First-principles data

Calculations on AlCuHg$_{2}$S$_{4}$ (I-42m, tetragonal) (in the CuHg$_{2}$AlSe$_{4}$ lattice) with r2SCANh+SOC yield a theoretical bandgap energy of 0.7 eV.
With DFT (LDA), we obtain for Mg$_{3}$SeTe$_{2}$ (Immm, orthorhombic) a volume of 24 Å3/atom.
Calculations on MgGa2Te4 (R-3m) with DFT (LDA) yield a volume of 30 Å3/atom.
Calculations on Al$_{2}$CoNi (P4/mmm, tetragonal) with DFT-HSE06 yield a volume of 12 Å3/atom.
Calculations on barium indate (Ba$_{2}$In$_{2}$O$_{5}$) (I-42m, tetragonal) with DFT-r2SCAN yield a direction-averaged optical dielectric constant of 4.141, a n$_{∞}$ (orientational average) of 2.035 and an extraordinary minus ordinary refractive index of -0.031.
Calculations on Al$_{2}$SeTe$_{3}$Zn (P1, triclinic) (-2.25% [001] uniaxial strain) with DFT-PBEsol yield a volume of 28 Å3/atom.
Calculations on fcc iridium (+0.8% biaxial strain parallel to (111)) with DFT (LDA) yield a basal-plane resistivity scaling figure of merit (ρ$_{0λ}$) of 3.700 10⁻¹⁶ Ω m², a product of resistivity and electron mean free path along the c direction of 3.780 10⁻¹⁶ Ω m², a strain energy E$_{s}$ of 4.734 meV atom⁻¹ and a mean in-plane stress (negative in compression) of 6.328 GPa.
Calculations on BaO$_{3}$Sr$_{2}$ (Immm, orthorhombic) with DFT-HSE06 yield an E$_{form}$ of -2.6 eV atom⁻¹.
Calculations on copper aluminum diselenide (CuAlSe$_{2}$) (P4$_{2}$/m, tetragonal) with HSE06+D3(BJ) yield a theoretical bandgap energy of 3.4 eV. In experiments on CuAlSe2 (I-42d), the band gap is 2.6 eV.
With PET-OMat-S (machine-learned potential), we obtain for CdNaSb (P4/nmm, tetragonal) a minimum optical phonon frequency ω$_{min}$ at the Γ point (imaginary modes negative) of 39.59 cm⁻¹.
Calculations on AgAl3 (Pmmn) with DFT (LDA) yield a near-Fermi-level density of states (DOS, window half-width ≈ 0.2 eV) of 0.285 states/eV per atom.
Calculations on B3N2P (I-4m2) with DFT-PBEsol yield a theoretical bandgap energy of 1.1 eV.
Calculations on ordered Sn$_{0.375}$Si$_{0.125}$Ge$_{0.5}$ (Cm, monoclinic) (+1.5% [001] uniaxial strain) with DFT-PBEsol yield a near-Fermi-level density of states (DOS, window half-width ≈ 0.2 eV) of 0.120 states/eV per atom, a strain energy E$_{s}$ of 1.433 meV atom⁻¹ and an axial stress under uniaxial loading (tensile positive) of 1.122 GPa.
Calculations on ceria (CeO2) (Fm-3m) (+0.75% uniaxial strain along [001]) with DFT-r2SCAN yield a theoretical minimum direct band gap of 2.238 eV. Experiment gives unstrained CeO2 (cubic fluorite, Fm-3m) a smallest direct gap of 3.27 eV (powder, UV-vis absorption).
With DFT-PBEsol, we obtain for Cu2CaSiS3Se (Cm) a minimum optical phonon frequency ω$_{min}$ at the Γ point (imaginary modes negative) of 50.70 cm⁻¹, a direction-averaged optical dielectric constant of 7.373 and a n$_{∞}$ (orientational average) of 2.715.
Calculations on HfO$_{3}$Zn (R-3, rhombohedral) with DFT-r2SCAN yield a static dielectric constant ε$_{0}$ of 20.
With DFT-HSE06, we obtain for Al$_{4}$As$_{2}$NP (P-42m, tetragonal) ((001) in-plane biaxial strain of +2%, no out-of-plane cell relaxation) (remark: without LO-TO splitting) a highest phonon wavenumber at q = 0 (without LO–TO splitting) of 476 cm⁻¹.
Calculations on Mg$_{5}$O$_{6}$Zn (R32, rhombohedral) (-1% biaxial strain parallel to (0001)) with DFT-r2SCAN yield a Tr(κ$_{L}$)/3 at 300 K of 27.34 W/m·K, a κ$_{ph}$(300 K) perpendicular to the c axis of 20.40 W/m·K, a lattice thermal conductivity parallel to c (300 K) of 41.21 W/m·K and a mean phonon thermal conductivity κ$_{ph}$ at 300 K, excluding phonon-isotope scattering of 28.29 W/m·K.
Calculations on cadmium fluoride (CdF$_{2}$) (P4$_{2}$/mnm, tetragonal) with DFT-PBEsol yield a volume of 15 Å3/atom. In experiments on CdF2 (Fm-3m), the volume is 13.03 Å³/atom (diffraction).
Calculations on BiNb$_{2}$Ta$_{3}$ (Cmmm, orthorhombic) with DFT-r2SCAN yield a near-Fermi-level density of states (DOS, window half-width ≈ 0.4 eV) of 0.668 states/eV per atom, a Γ-point frequency of the computational cell's topmost phonon branch of 224.2 cm⁻¹ and a ΔE$_{mix}$ vs. Cmmm Nb$_{5}$Bi and Cmmm Ta$_{5}$Bi of 13.28 meV atom⁻¹.
With DFT-PBEsol, we obtain for LiNaTe (P4/nmm, tetragonal) (remark: without LO-TO splitting) a highest phonon wavenumber at q = 0 (without LO–TO splitting) of 362 cm⁻¹.
Calculations on MoNi$_{2}$ (Fd-3m, cubic) with MS2 yield a near-Fermi-level density of states (DOS, window half-width ≈ 0.2 eV) of 0.889 states/eV per atom.
With rigid-ion Morse (force field), we obtain for ordered Mg$_{0.5}$Zn$_{0.5}$O (C2/m, monoclinic) (under 5 GPa pressure) a volume of 9 Å3/atom.
Calculations on Cu2SnSSe2 (Cmc21) with DFT-PBEsol (remark: without LO-TO splitting) yield a highest phonon wavenumber at q = 0 (without LO–TO splitting) of 286 cm⁻¹.